| Formula | Space group | System | Method | Result | experiment |
|---|---|---|---|---|---|
| trigonal In$_{3}$NAsSb | P3m1 | under 1.5 GPa | SevenNet-l3i5 (machine-learned potential) | mean atomic volume 25.8 Å3/atom | - |
| R-phase BiFeO$_{3}$ | - | -2.25% (0001) biaxial strain | DFT-PBE | cell length a 5.492 angstrom; c lattice constant 14.27 angstrom; density 8.360 g/cm^3; mean nearest-neighbour distance 2.016 angstrom; shortest bond length from Fe to its first coordination sphere 1.940 angstrom; longest center-to-vertex distance in the Fe coordination polyhedron 2.137 angstrom | unstrained BiFeO3 (R3c): density = 8.38 g/cm³ (bulk); unstrained BiFeO3 (R3c): a = 5.579, c = 13.869 Å (298 K, diffraction) |
| rhombohedral KRbPb$_{2}$O$_{3}$ | R$\bar{3}$m | - | HSE06@PBE | calculated band gap 2.20 eV | - |
| tetragonal WSe$_{3}$ | P4/nmm | - | DFT (r2SCAN) | mean atomic volume 34.9 Å3/atom | - |
| anatase TiO$_{2}$ | - | uniaxially strained by +2% along [001] | rigid-ion Morse (force field) | lowest q = 0 optical phonon frequency ν$_{opt}$ (minus sign if imaginary) 234.7 cm-1 | - |
| Hf3TiO8 | Amm2 | on the lattice of Hf3ZrO8 | DFT (r2SCAN) | mean nearest-neighbour distance 2.005 angstrom; average nearest-neighbor distance at the 4-coordinate Ti site 1.970 angstrom | - |
| monoclinic ordered Ga$_{1.5}$Al$_{0.5}$O$_{3}$ | Cm | under 8 GPa | GFN1-xTB (tight binding) | mean atomic volume 10.5 Å3/atom | - |
| monoclinic Sb$_{3}$Se$_{4}$Br | C2/m | - | DFT-PBEsol | density 5.949 g/cm^3; mean nearest-neighbour distance 2.730 angstrom; cell length a 20.13 angstrom; b-axis lattice constant 3.961 angstrom; c lattice constant 11.71 angstrom; lattice parameter β (conventional cell) 114.5 degrees | - |